Calculated properties

With SCAN, we obtain for ZrNbRu2 in Fm-3m a volume per atom of 16.4 Å³ per atom.
With r2SCAN+D3(BJ)-ATM, we obtain for Al$_5$P$_2$As$_2$Sb in R3m a ΔH$_f$ of -0.54 eV atom⁻¹.
With PBEsol, we obtain for AuCu$_6$Si in P$\bar{6}$m2 a G$_{Hill}$ of 51.36 GPa, a Hill-averaged Young's modulus of 139.9 GPa, an elastic modulus C$_{11}$ of 245.2 GPa, an elastic modulus C$_{12}$ of 145.4 GPa, an elastic modulus C$_{13}$ of 118.3 GPa and an elastic modulus C$_{33}$ of 263.4 GPa.
With r2SCAN, we obtain for Ba$_2$C$_3$ in Pnnm (remark: doubtful) a relative permittivity ε$_r$ (electronic contribution, averaged over directions) of 6.663 and a directionally averaged long-wavelength refractive index of 2.581.
With PBEsol, we obtain for rhombohedral Ca3SiO5 in R3m (-2.4% biaxial strain in the (10-10) plane) a volume per atom of 13.1 Å³ per atom. When unstrained Ca3SiO5 (R3m) is measured, the volume is 13.10 Å³/atom (diffraction).
Calculations on In3AlN4 in Cm (on the lattice of Ga3AlN4) with HSE06 yield a theoretical bandgap of 0.67 eV.
With LDA, we obtain for K$_4$H$_3$Br in Pmmm an electron effective mass of 0.49 m0.
Calculations on ZnIn$_2$ in I4/mcm (on the lattice of AgIn2) with PBEsol yield an electrical resistivity at 300 K of 10.4 μΩ cm.